Simulation summary

| crystal | symmetry | system | theory | remark | result | measured |
|---|---|---|---|---|---|---|
| tetragonal AgNiCoTi | P4mm, tetragonal | - | r²SCAN | - | DOS within ~0.2 eV of E_F 0.418 states/eV per atom; average Fermi velocity 3.615 10⁵ m/s; spin polarization near the Fermi level 18.08 %; largest local spin magnetic moment μ_spin 1.265 Bohr magnetons | - |
| monoclinic WTa3Hf2C6 | Cm, monoclinic | - | PBE | - | volume per atom 11.5 A^3/atom | - |
| tetragonal NbZrCN | P4/mmm, tetragonal | - | PBE | - | frequency of the lowest Γ-point optical mode (negative values denote imaginary frequencies) 191.0 cm^-1 | - |
| trigonal ordered Cd0.5Zn0.5Te | P3m1, trigonal | +2% (0001) biaxial strain | bond-order (force field) | - | energy relative to the unstrained structure 6.729 meV/atom; half-trace of the in-plane stress tensor (compression negative) 1.687 GPa | - |
| CdGeCl6 | - | sheet | SCAN | - | calculated minimum vertical band gap 2.921 eV | - |
| tetragonal TiNbHf2O8 | P-42m, tetragonal | uniaxial strain ε = +1.6% along [001] | r²SCAN | - | magnetic moment 0.08 μB/atom | - |
| ferroelectric lithium niobate | - | -0.5% (10-10) biaxial strain | LDA | - | energy relative to the unstrained structure 0.431 meV/atom; half-trace of the in-plane stress tensor (compression negative) -1.370 GPa | - |
| MnSe | P63/mmc | at 4 GPa | r²SCAN | not the ground state; doubtful: it relaxed to a cell whose proportions differ from the given one's by over 8% | volume per atom 19.6 A^3/atom | MnSe (P63mc) at ambient pressure: volume = 24.70 Å³/atom (diffraction) |
| monoclinic Ni2AuCoSi4 | Pm, monoclinic | -2% (001) biaxial strain | LDA | - | DOS within ~0.2 eV of E_F 0.321 states/eV per atom | - |
| Rb3BiSbCl9 | P3m1 | - | PET-MAD-S 1.6 (machine-learned potential) | without LO-TO splitting | maximum zone-center phonon frequency (no LO-TO splitting) 304 cm^-1 | - |
| cubic LaSrRbTeO6 | F-43m, cubic | - | PBE | doubtful | hole conductivity effective mass (directional harmonic mean) 1.984 m₀ | - |
| hexagonal tantalum carbide | P-62m, hexagonal | - | r2SCAN+SOC | - | DOS within ~0.2 eV of E_F 0.549 states/eV per atom | - |
| HfTiW4 | F-43m | - | r²SCAN | doubtful: it includes the strain energy of another functional's geometry | heat of formation -0.07 eV per atom | - |
| orthorhombic NbTaTiN3 | Imm2, orthorhombic | uniaxial strain ε = +0.5% along [010] | r²SCAN | - | unit cell dimension a 3.058 Å; b-axis length 4.366 Å; cell length c 9.325 Å; crystal density 9.702 g/cm3; mean nearest-neighbor separation 2.140 Å; minimum first-shell distance around Ti 2.075 Å | - |
| wurtzite CdTe | P63mc | +1.6% biaxial strain in the (0001) plane | WC | without LO-TO splitting | maximum zone-center phonon frequency (no LO-TO splitting) 148 cm^-1 | unstrained CdTe (F-43m): highest zone-centre phonon = 141 cm⁻¹ (Raman scattering) |
| orthorhombic ordered Hf0.5Zr0.25Ti0.25O2 | Pmm2, orthorhombic | - | r²SCAN | - | unit cell dimension a 3.526 Å; b-axis length 7.074 Å; cell length c 5.205 Å; crystal density 7.983 g/cm3; mean nearest-neighbor separation 1.991 Å; minimum first-shell distance around Ti 1.921 Å | - |
| tetragonal Ti2SnPb3O9 | P4/mmm, tetragonal | - | HSE06 | - | calculated bandgap 2.98 eV | - |
| trigonal ordered Cd0.5Zn0.5S0.5Se0.5 | P3m1, trigonal | - | r²SCAN | - | calculated minimum vertical band gap 1.635 eV | Cd0.5Zn0.5S0.5Se0.5 (wurtzite, P63mc): band gap = 2.45 eV (film, 300 K, optical transmission) |
| monoclinic W3Nb2C2N3 | Pm, monoclinic | +1% (010) biaxial strain | LDA | - | volume per atom 10.4 A^3/atom | - |
| tetragonal PtMn3C | P-4m2, tetragonal | - | PBEsol | - | heat of formation -0.17 eV per atom | - |
| monoclinic Ag6STeCl2 | C2, monoclinic | - | HSE06@PBE | - | calculated minimum vertical band gap 1.407 eV | - |
| orthorhombic Ga2ZrSc | Pmmm, orthorhombic | -2% (001) biaxial strain | PBEsol | - | distance from scandium to the furthest atom in its first coordination sphere 3.099 Å; perpendicular strain ε_⊥ along the (001) normal 2.364 % | - |
| GeO2 | C2221 | - | r²SCAN | doubtful: it includes the strain energy of another functional's geometry | heat of formation -1.74 eV per atom | GeO2 (phase not stated): formation enthalpy = -580 kJ/mol (298 K) |
| Hf3TiO8 | P-43m | - | LDA | - | conduction-band effective mass 1.98 m₀ | - |
| trigonal W3Ti3Nb2N8 | P3m1, trigonal | +3% (0001) biaxial strain | PET-OMAD-S (machine-learned potential) | - | volume per atom 10.4 A^3/atom | - |
| trigonal Al2Co | P-3m1, trigonal | - | revPBE | - | DOS within ~0.2 eV of E_F 0.588 states/eV per atom; average Fermi velocity 4.746 10⁵ m/s; spin polarization near the Fermi level -13.38 %; largest local spin magnetic moment μ_spin 0.689 Bohr magnetons | - |
| orthorhombic WNbRbO6 | Imma, orthorhombic | - | r²SCAN | - | volume per atom 15.5 A^3/atom | - |
| ScInN2 | R-3m | +3% biaxial strain in the (11-20) plane, other dimensions held | PET-OMat-S (machine-learned potential) | without LO-TO splitting | maximum zone-center phonon frequency (no LO-TO splitting) 515 cm^-1 | - |
| rhombohedral ordered Al0.5InGa0.5O3 | R3, rhombohedral | - | SevenNet-0 (machine-learned potential) | - | frequency of the lowest Γ-point optical mode (negative values denote imaginary frequencies) 128.8 cm^-1 | - |
| orthorhombic cesium copper trichloride | C222_1, orthorhombic | - | BLYP+D3 | doubtful: the gap is so narrow that the bands may be inverted | conduction-band effective mass 3.28 m₀ | - |
| In2PSb | R3m | - | HSEsol | - | calculated bandgap 0.00 eV | - |
| Fe2PtPd | I4/mmm | - | WC | doubtful: it includes the strain energy of another functional's geometry | E − E(Pmmm ordering) 0.330 meV/atom | - |